Computed values

Task: estimate the PET-OMat-S (machine-learned potential) result for t-HfO₂.
Answer: atomic volume 11.2 Å³ per atom
In experiments on HfO2 (P21/c), the volume is 11.53 Å³/atom (diffraction).

Q: What does PBE give for In3Ag5O4 in C2/m (at 2 GPa)?
A: The atomic volume is 19.5 Å³ per atom.

Q: What does revPBE+D3 give for InS in I4/mcm (-2.25% uniaxial strain along [110])?
A: The atomic volume is 25.9 Å³ per atom.
Experimentally, unstrained InS (Pnnm) has a volume of 23.29 Å³/atom (diffraction).

Q: What does MACE-MPA-0 (machine-learned potential) give for NaYIr₅Ag₅ in Cmm2, no. 35 (at p = 9 GPa)?
A: The atomic volume is 18.0 Å³ per atom.

Task: estimate the PBEsol result for MnFeIn₄O₈ in F4̄3m, no. 216 (remark: not the ground state).
Answer: atomic volume 13.0 Å³ per atom

Q: What does r2SCAN give for fluorite-type CoSi2 in Fm-3m (-3% uniaxial strain along [111])?
A: The atomic volume is 12.5 Å³ per atom.
When unstrained CoSi2 (Fm-3m) is measured, the volume is 12.87 Å³/atom (diffraction).

Task: estimate the GFN1-xTB (tight binding) result for TiPtS₂Se₂ in P3̄m1, no. 164 ((0001)-plane biaxial strain: +1%) (remark: doubtful: it relaxed to a cell whose proportions differ from the given one's by over 8%).
Answer: atomic volume 18.0 Å³ per atom

Task: estimate the PBE+U result for BaCa₂Co₆O₁₂ in P6̄, no. 174.
Answer: atomic volume 11.1 Å³ per atom

Task: estimate the PBE result for face-centered cubic Pd.
Answer: atomic volume 15.3 Å³ per atom
As measured, it has a volume of 14.75 Å³/atom (diffraction).

Task: estimate the PBEsol result for TiWO₅ in Pmn2₁, no. 31.
Answer: atomic volume 13.1 Å³ per atom

Task: estimate the PBEsol+D3 result for MgSnO₂ in P4mm, no. 99 (at p = 6 GPa).
Answer: atomic volume 14.3 Å³ per atom

Q: What does PET-OMat-S (machine-learned potential) give for Pt2Mo-type MoNi2 in Immm?
A: The atomic volume is 12.3 Å³ per atom.